Compound; Symmetry; System; Method; Remark; Result; lab value
ordered Cd0.8Hg0.2Se0.2Te0.8; I-4, no. 82; +2.4% axial strain in the [110] direction; PET-MAD-S 1.6 (machine-learned potential); without LO-TO splitting; highest phonon wavenumber at q = 0 (without LO–TO splitting) 164 cm⁻¹; -
W-Ti compound W3Ti; Pmm2, no. 25; -; GAM; -; atomic volume 16 Å³/atom; -
CsIF; I4/mmm, no. 139; -; HSE; without LO-TO splitting; highest phonon wavenumber at q = 0 (without LO–TO splitting) 233 cm⁻¹; -
Ti4CAs2N; P-3m1, no. 164; -; r²SCAN; -; atomic volume 13 Å³/atom; -
ordered Hf0.5Zr0.5S0.75Se1.25; P3m1, no. 156; -1.5% (0001) biaxial strain; rVV10; -; "ΔE vs. the undeformed cell 4.973 meV atom⁻¹; ⟨σ∥⟩ (tension positive) -2.195 GPa"; -
Sn3NO4F3; R3; -; r²SCAN; -; CBM effective mass 1.90 m₀; -
IGZO; R3m, no. 160; (10-10)-plane biaxial strain: +1%, cell clamped out of plane; PET-OMAD-S+D3(BJ) (machine-learned potential); -; "ΔE vs. the undeformed cell 2.681 meV atom⁻¹; ⟨σ∥⟩ (tension positive) 3.649 GPa"; -
Ga3P2As; P3m1, no. 156; -1.5% (0001) biaxial strain; GFN1-xTB (tight binding); -; atomic volume 22 Å³/atom; -
CdZn4SeTe4; R3m; +2.4% biaxial strain in the (10-10) plane; GGA-PBEsol; -; atomic volume 29 Å³/atom; -
zirconium indium nitride (Zr2InN); R-3m, no. 166; -; PBEsol+SOC; -; N(E) within ~0.2 eV of EF 0.449 states/eV per atom; -
cobalt aluminum indium germanide (Co4AlIn2Ge); Pmmm, no. 47; (001)-plane biaxial strain: +4.5%, cell clamped out of plane; DFT-LDA; -; computed E_gap 0.0 eV; -
W3Ta2Mo7; Immm; -; rev-vdW-DF2; -; N(E) within ~0.4 eV of EF 0.499 states/eV per atom; -
Ca-Y-Cu compound Ca2YCu3; P4/mmm, no. 123; -; GGA-PBEsol; -; "C33 83.55 GPa; C44 24.76 GPa; directionally averaged bare plasma frequency 4.785 eV; Drude plasma frequency for light polarized in the basal plane 5.270 eV; c-axis unscreened plasma energy 3.625 eV; ⟨ρλ⟩ (orientational average) 11.36 10⁻¹⁶ Ω m²"; -
corundum-type vanadium sesquioxide; R-3c, no. 167; +1.6% axial strain in the [0001] direction; r²SCAN; -; wavenumber of the lowest-lying optical phonon at the Brillouin zone centre (negative if imaginary) 179.0 cm⁻¹; -
RbLi5Bi2; P3m1; -; r²SCAN; without LO-TO splitting; highest phonon wavenumber at q = 0 (without LO–TO splitting) 428 cm⁻¹; -
ordered CsAuTe2.5Se0.5; C2, no. 5; -; vdW-DF-cx; -; computed E_gap 0.8 eV; -
RuNiCuAl2; I4mm; -1.2% uniaxial strain along [110]; r²SCAN; -; "unit cell dimension a 2.942 Å; unit cell dimension c 14.25 Å; density 7.468 g/cm3; average nearest-neighbour interatomic distance 2.496 Å; shortest center-to-vertex distance in the Ni coordination polyhedron 2.477 Å; longest Ni–X distance (X = first-shell neighbor) 2.942 Å"; -
Mn-Nb-Al compound MnNbAl; P6_3/mmc, no. 194; lattice parameters set to TiNbAl values; DFT-LDA; -; net spin moment 0.7 μB/atom; -
Mg-Ni-Au compound Mg2NiAu; Fm-3m, no. 225; -; vdW-DF2; -; "N(E) within ~0.2 eV of EF 0.445 states/eV per atom; average Fermi velocity 7.964 10⁵ m/s"; -
Hf2VSi2Ge; Cmmm, no. 65; -; r2SCAN+rVV10; -; N(E) within ~0.2 eV of EF 0.578 states/eV per atom; -
ordered W0.75Mo0.25STe; P3m1, no. 156; -2% (0001) biaxial strain; PET-OMAD-S+D3(BJ) (machine-learned potential); without LO-TO splitting; highest phonon wavenumber at q = 0 (without LO–TO splitting) 426 cm⁻¹; -
BaInAs; P3m1; on the lattice of BaInSb; AK13; -; computed Eg^dir 1.221 eV; -
monoclinic zirconia; -; -; GW (G₀W₀@HSE06); -; computed E_gap 5.7 eV; band gap 5.5 eV
Ta5W; Cmmm; -; PET-OMAD-S (machine-learned potential); -; atomic volume 17 Å³/atom; -
ordered BiSbS1.5Te1.5; R-3m, no. 166; -; PET-MAD-S 1.6+D3(BJ) (machine-learned potential); -; atomic volume 29 Å³/atom; -
Ta2Nb3Ge; R-3m; -; GGA-PBEsol; -; atomic volume 17 Å³/atom; -
lanthanum nickel arsenide (LaNiAs); I4_1md, no. 109; -; PBEsol+DMFT; -; "largest screened d-shell local moment in the paramagnetic phase 0.065 μ_B; largest equal-time local magnetic moment of any d shell 0.988 μ_B; quasiparticle mass renormalization 1.180"; -
CaHfN2; I41/amd; -; PET-OMAD-S (machine-learned potential); doubtful: the cell is unstable against strain in DFT; "C11 376.2 GPa; C12 85.79 GPa; C13 80.58 GPa; C33 334.5 GPa; C44 -164.5 GPa"; -
TiNbC2; R3m; -; SevenNet-0 (machine-learned potential); -; bulk modulus K 262 GPa; -
Lu-Hf-Pd compound LuHfPd2; Pm, no. 6; -; optB86b-vdW; -; computed E_gap 0.0 eV; -
H2MgO2; Cm; -; r2SCAN+D3(BJ)-ATM; -; "average ε∞ 2.549; directionally averaged long-wavelength refractive index 1.597"; "H2MgO2 (brucite): refractive index 1.559 (at 589 nm, single listed index); H2MgO2 (brucite, P-3m1): electronic permittivity 2.5 (single crystal, along c, square of measured refractive index)"
K3BO3; P6_3/m, no. 176; -; DFT-LDA; -; CBM effective mass 0.84 m₀; -